| Compound | Space group | Case | measured | Theory | E$_f$ [eV/atom] |
|---|---|---|---|---|---|
| orthorhombic TbCu4Ga | Cmmm, No. 65 | - | - | DFT-r2SCAN | -0.3 |
| Cu$_3$NbTe$_2$S$_2$ | Cmm2 | - | - | r²SCAN+rVV10 | -0.5 |
| yttrium titanium oxide (Y$_4$Ti$_3$O$_{12}$) | P1 | - | - | DFT-r2SCAN | -3.6 |
| promethium mercury sulfide (Pm$_4$HgS$_2$) | R$\bar{3}$m | - | - | r²SCAN+rVV10 | -1.4 |
| RhSbSe | P2$_1$3 | - | - | r²SCAN+rVV10 | -0.7 |
| Sc2ZnN | Cmcm | - | - | DFT-r2SCAN | -1.2 |
| beta-GeS$_2$ | - | - | formation enthalpy -125 kJ/mol, or -0.431 eV per atom (at 298 K, by fluorine bomb calorimetry) | HSE06+D3 | -0.4 |
| Mn$_3$Al$_5$ intermetallic | P4/mmm | treated as non-magnetic | - | DFT-r2SCAN | 0.0 |
| PdPt$_4$ intermetallic | Immm | - | - | DFT-PBEsol | 0.0 |
| InAsSe | P$\bar{1}$ | - | - | r²SCAN+rVV10 | -0.4 |
| WC-type VN | P$\bar{6}$m2 | - | VN (Fm-3m): formation enthalpy -217.1 kJ/mol, or -1.125 eV/atom (298.15 K) | DFT-r2SCAN | -1.4 |
| thallium copper tin telluride (Tl$_2$Cu$_2$SnTe$_4$) | Ibam | - | - | DFT-r2SCAN | -0.2 |
| DyAgO2 | R-3m | - | - | DFT-r2SCAN | -2.5 |
| niobium gallium carbide (Nb$_4$GaC$_3$) | P6$_3$/mmc | - | - | DFT-r2SCAN | -0.7 |
| Rb$_2$NaVOF$_5$ | I4mm | - | - | r²SCAN+U | -3.1 |
| Rb2HgAsBr6 | Fm-3m | - | - | DFT-r2SCAN | -1.1 |
| terbium magnesium titanium oxide (Tb$_2$MgTiO$_6$) | P2$_1$/c | - | - | DFT-r2SCAN | -3.6 |
| barium vanadium oxide (BaV$_{10}$O$_{17}$) | C2/c | - | - | r²SCAN+U | -2.6 |
| Na$_8$Sr intermetallic | I4/mmm | - | - | DFT-r2SCAN | 0.0 |
| Al$_6$C$_3$N$_2$ | R$\bar{3}$m | - | - | DFT-HSE06 | -0.6 |
| rubidium bismuth selenide (Rb$_2$Bi$_4$Se$_7$) | P2$_1$/m | - | - | r²SCAN+rVV10 | -0.7 |
| Li$_2$IrIn intermetallic | F$\bar{4}$3m | - | - | DFT-r2SCAN | -0.3 |
| cesium zinc bromide (CsZnBr$_3$) | Pnma | - | - | r²SCAN+rVV10 | -1.5 |
| thallium hafnium telluride (Tl$_2$HfTe$_3$) | P2$_1$/m | - | - | r²SCAN+rVV10 | -0.7 |
| AgPS | Pnma | - | - | rev-vdW-DF2 | -0.1 |
| Cu$_2$HgSnSe$_3$S | Cm | - | - | DFT-HSE06 | -0.4 |
| B19 Mg$_{0.5}$Cd$_{0.5}$ | - | - | formation enthalpy -16.7 kJ/mol for MgCd (298 K) | r²SCAN+rVV10 | -0.1 |
| TlSe-type In$_{0.5}$Ga$_{0.5}$Se | I4/mcm | - | - | r²SCAN+rVV10 | -0.6 |
| WRu$_7$ intermetallic | P$\bar{6}$m2 | - | - | DFT-r2SCAN | 0.0 |
| Cu$_2$HgSiS$_4$ | I$\bar{4}$2m | - | - | r²SCAN+rVV10 | -0.5 |
| zinc aluminum oxide (ZnAl$_5$O$_8$) | F$\bar{4}$3m | - | - | DFT-r2SCAN | -2.8 |
| RbMoSbO$_6$ | Imma | - | - | DFT-r2SCAN | -1.9 |